First-principles data

NiRh (I41/amd) by PBE → volume per atom 12.8 Å3/atom
V5Ge2Si (I4/mcm), NSP calculation by r2SCAN → volume per atom 13.3 Å3/atom
RbMgAs (P213) by r2SCAN → volume per atom 31.4 Å3/atom
RbAu2Br3 (Imm2) by r2SCAN+rVV10 → volume per atom 32.4 Å3/atom
iron(II) niobate (P1) by r2SCAN+U → volume per atom 11.4 Å3/atom [experiment: FeNb2O6 (Pbcn): volume 11.43 Å³/atom (diffraction)]
Lu2PtSi (Amm2) by r2SCAN → volume per atom 20.7 Å3/atom
FeZrF6 (Immm) by r2SCAN+U → volume per atom 16.9 Å3/atom
Cs3Li3As2 (R-3m) by r2SCAN → volume per atom 34.2 Å3/atom
cerium disilicide (I41/amd) by PBE → volume per atom 19.9 Å3/atom
sodium diselenide (P63/mmc) by r2SCAN+rVV10 → volume per atom 24.6 Å3/atom
BiMnO3 (Pc) by r2SCAN+U+rVV10 → volume per atom 12.5 Å3/atom
Sr3GeO4(O2) (P-42m) by HSE06 → volume per atom 16.1 Å3/atom
Zn2Ni3OsO8 (R-3m) by r2SCAN → volume per atom 10.5 Å3/atom
Sr3W2O9 (R-3m) by r2SCAN → volume per atom 12.8 Å3/atom
LiNi2Ga (Fm-3m) by r2SCAN → volume per atom 11.2 Å3/atom
La2MgZrO6 (Fm-3m) by r2SCAN → volume per atom 13.0 Å3/atom
LiAuS (Fddd) by PBE → volume per atom 19.5 Å3/atom [experiment: volume 18.69 Å³/atom (153 K, diffraction)]
BaZn2BiP (Pnma) by r2SCAN → volume per atom 25.4 Å3/atom
Ni2HfTe3 (P21/m) by r2SCAN+rVV10 → volume per atom 23.8 Å3/atom
GeCF8 (F-43m) by r2SCAN+D4 → volume per atom 15.6 Å3/atom
Hg4CdS5 (C2) by r2SCAN → volume per atom 24.9 Å3/atom
La5Sn3I (P63/mcm) by PBE → volume per atom 32.9 Å3/atom [experiment: volume 31.45 Å³/atom (diffraction)]
rhombohedral lanthanum tungsten nitride by r2SCANh → volume per atom 12.9 Å3/atom
MgTa3C4 (I4/mmm) by PBEsol → volume per atom 10.9 Å3/atom
P4O3S6 (P21/m) by r2SCAN+D4 → volume per atom 21.3 Å3/atom
KCdSb (P63/mmc) by r2SCAN+rVV10 → volume per atom 33.5 Å3/atom
Mg3Rh3PtBi (R-3m) by r2SCAN → volume per atom 15.9 Å3/atom
Ba5CaIn2O2 (I4/mmm) by r2SCAN+rVV10 → volume per atom 31.1 Å3/atom
LaCuS2 (P21/c) by PBE → volume per atom 20.9 Å3/atom [experiment: volume 20.70 Å³/atom (diffraction)]
Hf5Ni2Bi (I4/mcm) by r2SCAN → volume per atom 19.9 Å3/atom
SrEuNi4P4 (P4/mmm) by r2SCAN → volume per atom 15.8 Å3/atom
Cs4ZrSnBi4 (I222) by HSE06 → volume per atom 49.5 Å3/atom